Compound & Space group & Theory & Result & measured \\
\hline
rhombohedral Na$_{3}$MgIn$_{3}$Br$_{8}$ & R-3m & HSE06 & calculated least direct gap 3.45 eV; calculated band gap with spin-orbit coupling 2.82 eV & - \\
cubic RbNa$_{3}$Ca$_{4}$Cl$_{12}$ & Im-3 & HSE06 & calculated least direct gap 6.80 eV; calculated band gap with spin-orbit coupling 6.76 eV & - \\
orthorhombic CsCF$_{5}$ & Amm2 & HSE06 & calculated least direct gap 6.72 eV; calculated band gap with spin-orbit coupling 6.23 eV & - \\
Cs₂NaYI₆ & Fm3̄m & HSE06 & calculated least direct gap 4.14 eV; calculated band gap with spin-orbit coupling 3.90 eV; calculated least direct gap with spin-orbit coupling 3.90 eV & Cs2NaYI6 (P21/c): optical gap 3.65 eV (powder, diffuse reflectance) \\